{"compound": "(001)-oriented Mn4GeS8 surface", "space_group": "No. 216", "system": "13.9 Å film", "method": "LDA", "remark": "doubtful: it includes the strain energy of another functional's geometry", "surface energy [J/m2]": 0.4}
{"compound": "WC-type RuB", "method": "GGA-PBEsol", "density of states within about 0.4 eV of the Fermi level [states/eV per atom]": 0.299}
{"compound": "ZrSSe", "space_group": "No. 31", "system": "nanosheet, 3 layers", "method": "HSE06+D3", "computed band gap [eV]": 1.4, "lab value": "bulk ZrSSe (alloy, P-3m1): band gap 1.32 eV (optical absorption)"}
{"compound": "NaClF2", "space_group": "No. 166", "method": "HSE", "computed smallest direct gap [eV]": 4.400}
{"compound": "ZnAuRh2Ba4", "space_group": "No. 187", "system": "v_Au⁰ center, 32-atom cell", "method": "BEEF-vdW", "density of states within about 0.4 eV of the Fermi level [states/eV per atom]": 0.768}
{"compound": "Fe11Co5", "space_group": "P4/mmm", "system": "neutral Fe vacancy (site 2 of 4), 32-atom cell", "method": "r²SCAN", "density of states within about 0.4 eV of the Fermi level [states/eV per atom]": 0.409, "spin polarisation near the Fermi level [%]": -36.67, "net spin moment of the cell [μB]": 75.1, "largest spin moment on one atom [μB]": 3.019}
{"compound": "Ag2Cu2Rh3", "space_group": "No. 63", "method": "r²SCAN", "volume [Å³/atom]": 14}
{"compound": "(0001)-oriented Cu3Si surface", "space_group": "No. 194", "system": "4.1 Å film", "method": "r²SCAN+D4", "work function [eV]": 4.7}
{"compound": "Pt2VSSe5", "space_group": "No. 8", "system": "nanosheet, 1 layer", "method": "MVS", "remark": "doubtful", "ionization potential [eV]": 5.7}
{"compound": "(110)-oriented ZnCd2Se3 surface", "space_group": "No. 36", "system": "4.1 Å film", "method": "HSE12", "computed smallest direct gap [eV]": 3.580, "lab value": "bulk ZnCd2Se3 (alloy, P63mc): band gap 1.99 eV (295 K, photoluminescence)"}
{"compound": "YSi3", "space_group": "No. 139", "system": "Ti_Y center (site 2 of 2), 25% Ti", "method": "GGA-PBEsol", "density of states within about 0.4 eV of the Fermi level [states/eV per atom]": 0.459}
{"compound": "hcp Fe", "space_group": "P63/mmc", "method": "r²SCAN+rVV10", "density of states within about 0.4 eV of the Fermi level [states/eV per atom]": 1.202}